Simulation summary

Within rVV10, Rh1 Ru1 (Pm-3m, #221) is found to have a density of states within about 0.2 eV of the Fermi level of 1.890 states/eV per atom, a mean Fermi velocity of 3.196 10⁵ m/s, a spin polarisation near the Fermi level of -26.49 % and a largest spin moment on one atom of 0.573 μB.
As2 F2 O6 Zr1 (P-3m1, #164) (at 2 GPa) was studied in HSE06+D3, where its theoretical smallest direct gap equals 5.787 eV.
Within WC, Au1 Ge1 Sr1 Zn2 (I4mm, #107) (on the lattice of CaAuZn2Ge) is found to have a density of states within about 0.2 eV of the Fermi level of 0.302 states/eV per atom.
Au1 Ga1 Sc1 Ti1 (P4mm, #99) was studied in HSE12, where its lowest optical phonon at the zone centre (negative if imaginary) equals 91.77 cm⁻¹.
Within MACE-MPA-0 (machine-learned potential), LiGaO2 (I-42d) is found to have a volume of 11.3 Å³/atom. Experiment gives LiGaO2 (Pna21) a volume of 10.75 Å³/atom (diffraction).
Within MACE-MPA-0 (machine-learned potential), Cd1 Cs1 O4 Rb1 Zr1 (I-4, #82) is found to have a shear modulus (Hill average) of 7.91 GPa, a Young's modulus (Hill average) of 21.92 GPa, an elastic constant C11 of 58.10 GPa, an elastic constant C12 of 23.32 GPa, an elastic constant C13 of 30.15 GPa and an elastic constant C33 of 29.51 GPa.
Within DFT (r2SCAN), Mg1 Pb3 Sn2 Te6 (C2/m, #12) is found to have a volume of 32.6 Å³/atom.
NaBaAgSnS4 (I-4) (at 1 GPa) was studied in DFT (r2SCAN), where its change in volume equals -2.426 %.
Within AM05, Mo1 N1 Nb1 (P4/nmm, #129) is found to have a density of states within about 0.2 eV of the Fermi level of 0.301 states/eV per atom.
Ca1 Ga1 Pt2 Sr1 (C2, #5) was studied in MACE-MPA-0 (machine-learned potential), where its volume equals 22.9 Å³/atom.
Within DFT (LDA), Mg1 Y1 Zn4 (Immm, #71) (remark: doubtful: it includes the strain energy of another functional's geometry) is found to have a formation energy of -0.24 eV/atom.
Within MS2, Ta1 V1 W2 (Imm2, #44) is found to have a density of states within about 0.2 eV of the Fermi level of 0.763 states/eV per atom and a mean Fermi velocity of 5.056 10⁵ m/s.
Br3 Mg3 P1 (Pm-3m, #221) was studied in DFT-PBEsol, where its elastic constant C44 equals 30.56 GPa, its Poisson's ratio (Hill average) equals 0.230, its longitudinal speed of sound in a polycrystal equals 5.110 km/s, its transverse speed of sound in a polycrystal equals 3.027 km/s and its elastic Debye temperature equals 353.9 K.
O6 Pd1 Pt2 Sr1 (Cmmm, #65) (+1.5% biaxial strain in the (100) plane) was studied in DFT (r2SCAN), where its longest distance from Pd to its first shell of neighbours equals 2.037 Å and its strain normal to the (100) plane equals -1.128 %.
Within DFT (r2SCAN), Cs1 Na2 O6 Rb1 Ti2 (Amm2, #38) (+3.6% uniaxial strain along [100]) is found to have a volume of 15.6 Å³/atom.
F8 Mg1 Y2 (C2/m, #12) was studied in DFT (r2SCAN), where its shortest distance from Mg to its first shell of neighbours equals 1.895 Å and its longest distance from Mg to its first shell of neighbours equals 2.005 Å.